Computed values

At the r²SCAN+U level, ZnMnTeO₆ (space group No. 150) shows an average volume per atom of 10 Å³ per atom.
At the r²SCAN level, GaWO4F (space group C2/c) shows an average volume per atom of 14 Å³ per atom.
At the r²SCAN level, ScHfO2 (space group P-3m1) shows an average volume per atom of 13 Å³ per atom.
According to r²SCAN, Pt₃InGe₅ (space group No. 44) has an average volume per atom of 19 Å³ per atom.
At the r²SCAN level, Yb₄Ir₇As₆ (space group No. 229) shows an average volume per atom of 17 Å³ per atom.
According to HSE06, Zn₂PtO₄ (space group No. 35) has an average volume per atom of 11 Å³ per atom.
According to r²SCAN, La₂Co (space group No. 140) has an average volume per atom of 28 Å³ per atom.
According to r²SCAN, Sr₂AuReO₆ (space group No. 14) has an average volume per atom of 16 Å³ per atom.
According to r²SCAN, LiReO₃ (space group No. 204) has an average volume per atom of 10 Å³ per atom.
According to r²SCAN+rVV10, LiBiS₂ (space group No. 141) has an average volume per atom of 21 Å³ per atom.
At the r²SCAN level, TaO(AsO4) (space group Pnma) shows an average volume per atom of 14 Å³ per atom.
According to r²SCAN, Ca2Rh2In (space group C2/c) has an average volume per atom of 22 Å³ per atom.
According to r²SCAN, Na₄Bi₃TaO₁₂ (space group No. 148) has an average volume per atom of 14 Å³ per atom.
According to r²SCAN, RbHf₃TiN₅ (space group No. 156) has an average volume per atom of 13 Å³ per atom.
According to HSE06, GeSCl₂ (space group No. 33) has an average volume per atom of 36 Å³ per atom.
At the r²SCAN level, calcite-type aluminium orthoborate shows an average volume per atom of 8 Å³ per atom. Experimentally, it has a volume of 7.91 Å³/atom (diffraction).